First-principles data

Within r2SCAN+D3(BJ), Nb1 Re1 S8 Zr2 [Imm2, no. 44] (uniaxial strain ε = -0.75% along [001]) is found to have an average DOS within approximately ±0.4 eV of the Fermi level of 0.298 states/eV per atom, an elastic strain energy of 0.485 meV per atom and a uniaxial stress σ (positive in tension) of -1.036 GPa. Within DFT-PBEsol, As1 Li1 Mn1 [P4/nmm, no. 129] ((100)-plane biaxial strain: -1%) is found to have an average DOS within approximately ±0.4 eV of the Fermi level of 0.259 states/eV per atom, a highest spin magnetic moment among all atomic sites of 3.402 μB, an elastic strain energy of 1.332 meV per atom and a mean biaxial stress (tension positive) of -1.156 GPa. Measurements on As1 Li1 Mn1 (P4/nmm) find an ordered moment of 3.72 μB (for Mn, at 1.6 K, by neutron diffraction, on a powder).